Simulation summary

MgAl2GeN4 [I-4] was studied in r2SCAN, where its calculated minimum direct band gap equals 3.63 eV.
Within HSE06, Rb3OCl [Pnma] is found to have a calculated minimum direct band gap of 2.67 eV.
ZrSnO4 [Cmmm] was studied in HSE06, where its calculated minimum direct band gap equals 3.89 eV and its calculated fundamental gap including spin–orbit effects equals 3.89 eV.
CsNaPbO3 [C2/c] was studied in HSE06, where its calculated minimum direct band gap equals 2.49 eV and its calculated fundamental gap including spin–orbit effects equals 2.46 eV.
Within r2SCANh, NaAlTiO4 [Pmc21] is found to have a calculated minimum direct band gap of 3.64 eV, a theoretical density of 3.99 g cm⁻³ and a formation energy with respect to competing phases of 23 meV atom⁻¹.
YAlS3 [Ama2] was studied in HSE06, where its calculated minimum direct band gap equals 3.28 eV.
AgAlSeS [Pmm2] was studied in HSE06, where its calculated minimum direct band gap equals 2.01 eV.
Within HSE06, Cs3OBr [Pm-3m] is found to have a calculated minimum direct band gap of 1.46 eV.
ordered K0.8Na0.2Cl [R-3m] was studied in HSE06, where its calculated minimum direct band gap equals 6.52 eV.
Within HSE06, beta-Zn2P2O7 [C2/m] is found to have a calculated minimum direct band gap of 6.53 eV.
Na3BrCl2 [P-3m1] was studied in HSE06, where its calculated minimum direct band gap equals 5.53 eV.
Within HSE06, Cs2SiO2S [C2/m] is found to have a calculated minimum direct band gap of 4.76 eV.
Within HSE06, KBaP [P-62m] is found to have a calculated minimum direct band gap of 1.32 eV.
Ca4Al6O13 [I-43m] was studied in HSE06, where its calculated minimum direct band gap equals 5.58 eV.
Within r2SCAN+rVV10, CdTe (without spin polarization) is found to have a calculated minimum direct band gap of 1.17 eV. Measurements on CdTe (F-43m) find a band gap of 1.5 eV (bulk).
Mg5CdO6 [C2/m] was studied in HSE06, where its calculated minimum direct band gap equals 5.01 eV and its calculated fundamental gap including spin–orbit effects equals 4.55 eV.
Within HSE06, CsAg3Se2 [C2/m] is found to have a calculated minimum direct band gap of 0.97 eV.
CaPbF6 [Fm-3m] was studied in HSE06, where its calculated minimum direct band gap equals 5.99 eV.
Within HSE06, GdV2O4 [I41/amd] is found to have a calculated minimum direct band gap of 1.63 eV, a theoretical density of 6.66 g cm⁻³ and a formation energy with respect to competing phases of 59 meV atom⁻¹.
Within HSE06, SiTe [R3m] is found to have a calculated minimum direct band gap of 0.37 eV.
Within HSE06, Ga2GeO5 [Pnnm] is found to have a calculated minimum direct band gap of 4.51 eV.
Within r2SCAN, orthorhombic SmMnO3 (remark: 4f levels left out) is found to have a calculated minimum direct band gap of 1.16 eV.
Within HSE06, Li3BiO4 [P2/c] is found to have a calculated minimum direct band gap of 3.28 eV.
Within r2SCANh, Sr2MnZrO6 [Fm-3m] is found to have a calculated minimum direct band gap of 3.28 eV, a theoretical density of 5.64 g cm⁻³ and a formation energy with respect to competing phases of -3 meV atom⁻¹.
AlSb2Se2Cl4 [P-1] was studied in HSE06, where its calculated minimum direct band gap equals 1.86 eV.
Within HSE06, KSrP3O9 [P-1] is found to have a calculated minimum direct band gap of 7.52 eV.
NaScHfO4 [Pmc21] was studied in HSE06, where its calculated minimum direct band gap equals 5.83 eV.
MgSn2O5 [C2/c] was studied in HSE06, where its calculated minimum direct band gap equals 3.84 eV.
half-Heusler TiPdSn was studied in HSE06, where its calculated minimum direct band gap equals 1.64 eV and its calculated fundamental gap including spin–orbit effects equals 0.71 eV.
ordered Cd0.2Zn0.8Se [I-4m2] was studied in HSE06+D3, where its calculated minimum direct band gap equals 2.22 eV, its calculated fundamental gap including spin–orbit effects equals 2.09 eV, its theoretical density equals 5.49 g cm⁻³ and its formation energy with respect to competing phases equals 8 meV atom⁻¹. Experiment gives Cd0.2Zn0.8Se (alloy, zincblende, F-43m) a band gap of 2.37 eV (film, 300 K, spectroscopic ellipsometry).
Within HSE06, Na4RhO4 [I4/m] is found to have a calculated minimum direct band gap of 2.58 eV and a calculated fundamental gap including spin–orbit effects of 2.46 eV.
RbCaPS4 [P21/m] was studied in HSE06, where its calculated minimum direct band gap equals 3.92 eV.